Tl2Hg3Te4 (space group C2/c); r2SCAN-L; calculated direct band gap: 1.01 eV [experiment: optical gap 0.9 eV (at an unstated temperature)]
WB4 (space group P63/mmc); r2SCAN+rVV10; cell volume per atom: 8.2 Å^3/atom
monoclinic CePO4; PBE0; calculated Eg: 5.47 eV
rutile GeO2; rVV10; cell volume per atom: 9.9 Å^3/atom [experiment: volume 9.23 Å³/atom (diffraction)]